DFT results

SevenNet-l3i5 (machine-learned potential) run on Ru3NiGa4 (space group R-3m, no. 166) finished: bulk modulus = 186 GPa
SOGGA run on Cu2Au2In3Sn (space group Pmm2) finished: theoretical band gap = 0.00 eV
GAM run on YRu2GaC (space group Cmcm, no. 63) (remark: doubtful: it includes the strain energy of another functional's geometry) finished: energy of formation = -0.12 eV/atom
r²SCAN run on MnGe (space group P213) finished: density of states within about 0.2 eV of the Fermi level = 0.492 states/eV per atom, spin polarisation near the Fermi level = -15.05 %, largest spin moment on one atom = 2.857 μB; vs measured: ordered moment = 1.83 μB (B20 cubic, for Mn, 10 K, neutron powder diffraction)
HSE run on Ga8N3As4Sb (space group P3m1, no. 156) finished: density of states within about 0.4 eV of the Fermi level = 0.062 states/eV per atom
HSE06+D3 run on C8H6Se2 (space group P21/c), at 4 GPa (remark: doubtful: two programs disagree under rVV10) finished: mean electron mass = 1.48 m_e
AM05 run on V2Co3 (space group Cmcm) finished: density of states within about 0.2 eV of the Fermi level = 1.144 states/eV per atom
optB86b-vdW run on HgTe (space group P63/mmc), at 2 GPa finished: volume = 33.1 Å³/atom; vs measured: HgTe (F-43m) at ambient pressure: volume = 33.70 Å³/atom (diffraction)
r2SCAN-L run on YPd2Pb2 (space group I4/mmm, no. 139) finished: density of states within about 0.2 eV of the Fermi level = 0.551 states/eV per atom
HSE12 run on CuSnO2 (space group C2/m, no. 12), -4.5% (010) biaxial strain finished: theoretical band gap = 2.36 eV
r²SCAN run on RbSeO2F (space group P2_1/m, no. 11), +0.8% (001) biaxial strain finished: volume = 20.4 Å³/atom
HSE run on PbGa2 (space group I4/mmm, no. 139) finished: energy of formation = 0.10 eV/atom
GLLB-SC run on C4H8N2O4 (space group C2/m, no. 12) finished: theoretical band gap = 5.14 eV
r²SCAN run on Y2Ni6AlTl3 (space group C2/m, no. 12), +3% (100) biaxial strain finished: lattice constant a = 10.04 Å, lattice constant b = 8.612 Å, lattice constant c = 5.804 Å, density = 9.290 g/cm³, mean distance to the nearest neighbour = 2.539 Å, shortest distance from Tl to its first shell of neighbours = 2.545 Å
LDA run on MgCN2 (space group R-3m, no. 166), -1% (11-20) biaxial strain finished: volume = 10.3 Å³/atom
GGA-PBEsol run on TaRu5Al4 (space group P4/mmm) finished: volume = 13.8 Å³/atom